DFT results

## TiSn2S6 (space group P-31m)
MS2 results
remark: doubtful: it includes the strain energy of another functional's geometry
ΔE_f: -0.73 eV/atom

## InAuTi (space group F-43m, #216)
DFT-LDA results
remark: without LO-TO splitting
highest Γ-point phonon frequency: 207 cm-1

## Ni4Zn3Al (space group I4/mmm)
DFT (PBEsol) results
volume: 11.5 Å³/atom

## Y₂GeMoO₈ (space group I-4, #82)
CHGNet 0.3.0+D3(BJ) (machine-learned potential) results
volume: 12.1 Å³/atom

## BiGaWO6 (space group P312)
optB86b-vdW results
hole effective mass (harmonic mean over directions): 0.580 m_0

## PdTi₂Si₂ (space group P4/mbm, #127)
DFT (PBEsol) results
remark: without LO-TO splitting
highest Γ-point phonon frequency: 477 cm-1

## MnLaSi (space group P4/nmm, #129)
PBEsol+DMFT results
maximum PM-phase persistent d-shell moment: 1.909 μ_B
highest instantaneous on-site magnetic moment of the d electrons: 2.620 μ_B

## InGeO3 (space group P-31m)
HSE06 hybrid DFT results
electron effective mass m*: 0.26 m_0

## Hg₂Cd₃MgTe₆ (space group P3m1, #156)
TPSSh results
calculated lowest direct bandgap: 0.813 eV

## InGa3N4 (space group R3m), +2.25% shear strain between [1-100] and [11-20]
HSE06 hybrid DFT results
average nearest-neighbor distance: 1.958 Å
shortest center-to-vertex distance in the In coordination polyhedron: 2.077 Å
distance from indium to the furthest atom in its first coordination sphere: 2.162 Å

## Ca₃SeC₃ (space group P-6m2, #187), under uniaxial strain of -2.25% in the [0001] direction
HSE06 hybrid DFT results
a-axis lattice constant: 4.090 Å
c lattice constant: 9.033 Å
ρ: 2.985 g/cm^3
average nearest-neighbor distance: 2.114 Å
shortest center-to-vertex distance in the Se coordination polyhedron: 2.944 Å
distance from selenium to the furthest atom in its first coordination sphere: 2.944 Å

## Ga₂Te₂Se (space group I4₁md, #109)
HSE06 hybrid DFT results
ρ: 4.478 g/cm^3
average nearest-neighbor distance: 2.478 Å
a-axis lattice constant: 7.558 Å
c lattice constant: 12.30 Å
average bond length from Te to its 3 closest atoms: 2.669 Å

## SnAu₄Zn₃ (space group Im-3m, #229)
DFT (PBEsol) results
mean density of states in a window of roughly ±0.2 eV centred on E_F: 0.288 states/eV per atom

## Ni3AgN (space group Pm-3m), +3% biaxial strain in the (001) plane
PBEsol+DMFT results
maximum PM-phase persistent d-shell moment: 0.324 μ_B
highest instantaneous on-site magnetic moment of the d electrons: 1.068 μ_B
quasiparticle mass enhancement 1/Z: 1.956

## PbS₂ (space group Pnnm, #58)
DFT (PBEsol) results
ΔE_f: -0.28 eV/atom

## ZrLiNaSe₃ (space group C2/m, #12), (001) plane strained biaxially by -0.8%
HSE06 hybrid DFT results
lowest optical phonon frequency at Γ (imaginary shown as negative): 66.47 cm-1

## wurtzite AlAs
DFT (PBEsol) results
volume: 22.8 Å³/atom
experiment: AlAs (F-43m): volume 22.67 Å³/atom (diffraction)

## Ga5PSb4 (space group Imm2)
DFT (PBEsol) results
lowest optical phonon frequency at Γ (imaginary shown as negative): 47.60 cm-1
κ_l,avg (300 K): 14.09 W/(m K)
lattice thermal conductivity (κ_xx + κ_yy + κ_zz)/3 at room temperature with one isotope per element: 14.30 W/(m K)

## PdGe (space group P2₁3, #198), with the lattice vectors of NiGe
DFT (PBEsol) results
remark: doubtful: the average over energy may be far from the value at the Fermi level itself, and can even change the other way
mean density of states in a window of roughly ±0.2 eV centred on E_F: 0.252 states/eV per atom

## Cd₂RbCsP₂ (space group P4mm, #99), +1.6% (001) biaxial strain, out-of-plane dimension fixed
PET-MAD-S 1.6+D3(BJ) (machine-learned potential) results
strain energy: 3.265 meV per atom
average in-plane normal stress (+ tensile, − compressive): 1.104 GPa

## K4Na3AgO4 (space group I-42m)
WC results
volume: 16.6 Å³/atom

## Na₃TeF (space group Pm-3m, #221), under an applied pressure of 4 GPa
GW (G0W0 from LDA) results
calculated E_gap: 4.38 eV

## IrPdNi2Ge2 (space group P4mm)
r²SCAN+rVV10 results
ΔE_f: -0.32 eV/atom

## TlNa₂PBr₆ (space group R-3, #148)
r2SCAN meta-GGA results
remark: without LO-TO splitting
highest Γ-point phonon frequency: 255 cm-1